DFT results

germanium disulfide (I-42d, #122); PET-OMat-S (machine-learned potential); atomic volume: 26 Å³/atom [expt.: volume 22.88 Å³/atom (diffraction)]
Al4FeMn3Y2C2 (Fmmm, #69); PET-OMat-S (machine-learned potential); atomic volume: 14 Å³/atom
Bi2ZrCa (R-3m, #166), -2.4% uniaxial strain along [1-100]; r2SCAN meta-GGA; atomic volume: 30 Å³/atom
AlCuAg (P-6m2, #187); SevenNet-0 (machine-learned potential); atomic volume: 15 Å³/atom
As4Se5 (P21/m, #11); MACE-MPA-0+D3(BJ) (machine-learned potential); atomic volume: 28 Å³/atom
In4As3Sb (Pmm2, #25); GFN1-xTB (tight binding); atomic volume: 30 Å³/atom
Ti5W3 (P4/mmm); r2SCAN meta-GGA; atomic volume: 16 Å³/atom
ZnMg3S2Se2 (C2, #5); DFT (PBEsol); atomic volume: 23 Å³/atom
delta-AuSn (P63/mmc); PET-MAD-S 1.6 (machine-learned potential); atomic volume: 23 Å³/atom [expt.: volume 22.35 Å³/atom (diffraction)]
VRbOBrCl3 (P1, #1); DFT (PBEsol); atomic volume: 26 Å³/atom
IrHf (Pmma, #51); r2SCAN meta-GGA; atomic volume: 17 Å³/atom
KAgSe (P4/nmm); r2SCAN+D3(BJ); atomic volume: 25 Å³/atom [expt.: volume 25.84 Å³/atom (diffraction)]
PdIrTi4 (P4/mmm, #123); PET-OMat-S (machine-learned potential); atomic volume: 16 Å³/atom
Y3RuZn2 (P4/mmm); PET-OMat-S (machine-learned potential); atomic volume: 22 Å³/atom
ZrSi3CGe3 (Amm2, #38); HSE06 hybrid DFT; atomic volume: 16 Å³/atom
titanium ditelluride (P63mc, #186); r2SCAN+rVV10; atomic volume: 28 Å³/atom [expt.: TiTe2 (P-3m1): volume 26.76 Å³/atom (diffraction)]
Li3H3N2 (Pm, #6); PET-OMat-S (machine-learned potential); atomic volume: 8 Å³/atom
rhombohedral perovskite CuLaO3, -0.5% biaxial strain in the (10-10) plane; PET-OMAD-S (machine-learned potential); atomic volume: 11 Å³/atom [expt.: unstrained CuLaO3 (R-3c): volume 11.54 Å³/atom (diffraction)]
Al3As3Si3Se2S (P31m, #157); r2SCAN+D3(BJ); atomic volume: 23 Å³/atom
MoNi (P4/nmm); HISS; atomic volume: 13 Å³/atom
Cd2OS (P3m1, #156), at 1 GPa; optPBE-vdW; atomic volume: 21 Å³/atom
YPdZn4 (R3m); r2SCAN-L; atomic volume: 17 Å³/atom
NaLi2Se9 (Imm2); DFT-LDA; atomic volume: 22 Å³/atom
ZnZr2N (C2/m, #12); PET-OMat-S (machine-learned potential); atomic volume: 16 Å³/atom